First-principles data

Crystal, Space group, Functional, Formation enthalpy [eV per atom], measured
rhombohedral B4SeS3, R3m, r2SCAN+rVV10, -0.40, -
Sm7Rh3, P63mc, r²SCAN, -0.58, -
monoclinic K2FeVBr6, P2_1/c, r2SCAN+U, -1.38, -
orthorhombic Al2VO4, Imma, r2SCAN+U, -2.99, -
trigonal Rb2NaScAs2O6, P-3m1, r²SCAN, -2.11, -
tetragonal LiNiS2, I-42d, r²SCAN, -0.68, -
tetragonal YCoSi3, I4mm, GGA-PBEsol, -0.77, -
D024 HfPd3, P6_3/mmc, GGA-PBE, -0.86, formation enthalpy -354 kJ/mol
rhombohedral Co3Mn5O12, R3, r2SCAN+U, -1.75, -
tetragonal Ba7Hf2O11, I4/mmm, r²SCAN, -3.21, -
La3NbSb5, P63/mcm, GGA-PBE, -0.92, -
monoclinic Rb2MgHfS4, C2, HSEsol, -1.53, -